Simulation summary

compound & symmetry & system & theory & computed band gap [eV] & lab value \\
\hline
rhombohedral CuSeTeY & R$\bar{3}$m & - & GW (G0W0@r2SCAN) & 1.8 & - \\
ScHfTi2O4 & P2/m & on the lattice of ScHfTi2N4 & HSE & 0.0 & - \\
hexagonal C40 Si$_{2}$Ti & - & - & HSE & 0.0 & Si2Ti (Fddd): band gap = 0 eV (a metal, no gap) \\
orthorhombic BrI$_{2}$La & Cmcm & +1.5% biaxial strain in the (010) plane & HSE06+D3 & 3.4 & - \\
Co2ZrGe2 & I4/mmm & +1.6% biaxial strain in the (110) plane, other dimensions held & HSE03 & 0.0 & - \\
rhombohedral Al$_{3}$As$_{5}$B$_{2}$ & R3m & +1.2% biaxial strain in the (10-10) plane & HSE & 1.2 & - \\
tetragonal AuGa$_{3}$Ni$_{4}$ & P4/mmm & - & HSE12s+SOC & 0.0 & - \\
tetragonal LaSnY$_{2}$ & P4/mmm & - & GGA-PBEsol & 0.0 & - \\